WC run on FeSn2 [I4/mcm], spins alternating (110) planes finished: DOS within ~0.4 eV of EF = 0.528 states/eV per atom, max. atomic spin moment ms = 1.605 μB; vs measured: FeSn2 (I4/mcm): ordered moment 1.7 μB (for Fe, 5 K, magnetic structure in MAGNDATA)
DFT (LDA) run on MgLi2 [Fd-3m], +2% biaxial strain in the (001) plane finished: DOS within ~0.2 eV of EF = 0.521 states/eV per atom, energy relative to the unstrained structure = 2.541 meV/atom, mean biaxial stress (tension positive) = 0.944 GPa
SevenNet-0 (machine-learned potential) run on GaBP2 [P-4m2] finished: G_Hill = 32.74 GPa, Hill-averaged Young's modulus = 88.39 GPa, single-crystal elastic constant C11 = 141.8 GPa, single-crystal elastic constant C12 = 52.41 GPa, single-crystal elastic constant C13 = 88.39 GPa, single-crystal elastic constant C33 = 159.1 GPa
DFT-PBEsol run on PbHfO3 [Pm-3m], on the lattice of PbTiO3 finished: harmonic mean of the directional hole effective masses = 0.381 m_0, G_Hill = 127.0 GPa, Hill-averaged Young's modulus = 336.6 GPa, single-crystal elastic constant C11 = 637.6 GPa, single-crystal elastic constant C12 = 163.4 GPa
LDA (VWN) run on dhcp Pd, started as P63/mmc finished: DOS within ~0.2 eV of EF = 2.251 states/eV per atom, average vF = 2.266 10⁵ m/s
DFT-PBEsol run on PtCoNiPdSi8 [R3m] finished: DOS within ~0.4 eV of EF = 0.232 states/eV per atom
PW91 run on Ba3EuSi8 [Cmmm] finished: DOS within ~0.4 eV of EF = 0.680 states/eV per atom, spin polarisation in the vicinity of the Fermi level = 22.63 %, max. atomic spin moment ms = 6.698 μB
DFT (r2SCAN) run on γ′-Ni3Al [Pm-3m] finished: DOS within ~0.2 eV of EF = 0.582 states/eV per atom, average vF = 3.109 10⁵ m/s, spin polarisation in the vicinity of the Fermi level = -63.94 %, max. atomic spin moment ms = 0.330 μB; vs measured: ordered moment 0.075 μB (cubic Cu3Au type (L1_2), for Ni, magnetisation)
rev-vdW-DF2 run on SnGeO2 [Cm] finished: unit-cell edge length a = 4.949 angstrom, unit cell dimension b = 4.592 angstrom, cell length c = 11.67 angstrom, mass density = 5.598 g/cm³, mean nearest-neighbor separation = 2.055 angstrom, β (conventional cell) = 91.49 °
PBE0@PBE run on ordered Si0.5Ge0.5 [P6_3/mmc] finished: theoretical lowest direct band-gap energy E_dir = 1.949 eV
PET-OMAD-S (machine-learned potential) run on ordered Sn0.5Ge0.5 [P6_3/mmc] finished: volume per atom = 23.6 Å³ per atom
DFT (r2SCAN) run on ZrTa4C5 [R-3m], +2.4% uniaxial strain along [0001], other dimensions held finished: theoretical band gap = 0.00 eV